First-principles data

| Formula | Space group | Case | Theory | Remark | Result | measured |
|---|---|---|---|---|---|---|
| Cd3PbTe4 | Pm-3m | - | DFT-PBEsol | without LO-TO splitting | top zone-centre optical mode 121 cm^-1 | - |
| CsAsCl6 | F-43m | - | MS-B86bl | - | calculated E_gap 1.7 eV | - |
| Cd4SnSe2Te3 | Imm2 | on the lattice of Pb4SnSe2Te3 | GAM | - | calculated E_gap 0.0 eV | - |
| Hf2Ni2Au | P4/mbm | -1% biaxial strain in the (100) plane | DFT-r2SCAN | - | cell volume per atom 16 Å3/atom | - |
| PdSe2 | Pa-3 | - | DFT-r2SCAN | - | cell volume per atom 20 Å3/atom | PdSe2 (Pbca): volume 21.20 Å³/atom (diffraction) |
| PbP2O6F2 | P-3 | - | r2SCAN+D3(BJ) | - | conduction-band effective mass 1.24 m_0 | - |
| Pt3Si4 | C2/m | - | MACE-MPA-0 (machine-learned potential) | - | single-crystal elastic constant C44 38.99 GPa; Poisson's ratio (Hill) 0.399; longitudinal wave velocity of the polycrystalline aggregate 4.608 km/s; transverse acoustic velocity v_T in polycrystalline form 1.886 km/s; θ_D from elastic constants 252.0 K | - |
| LaFCl2 | R3m | +1.5% uniaxial strain along [1-100] | HSE06+D3 | doubtful: two programs disagree under rev-vdW-DF2 | calculated E_gap 6.0 eV | - |
| Ca2VO4 | I-42d | no spin | SCAN+rVV10 | - | cell volume per atom 15 Å3/atom | - |
| PdO2F5 | P1 | at 1 GPa | PBEsol+DMFT | - | largest long-lived d-shell local moment in the paramagnetic state 0.038 μB; largest equal-time local magnetic moment of any d shell 1.020 μB; QP mass enhancement 1.004 | - |
| SnGeSi2O8 | Pm | - | evGW0@PBEsol | - | calculated E_gap 5.0 eV | - |
| AuCuS | Cmcm | - | r2SCAN+D4 | doubtful: it includes the strain energy of another functional's geometry | E_f -0.2 eV per atom | - |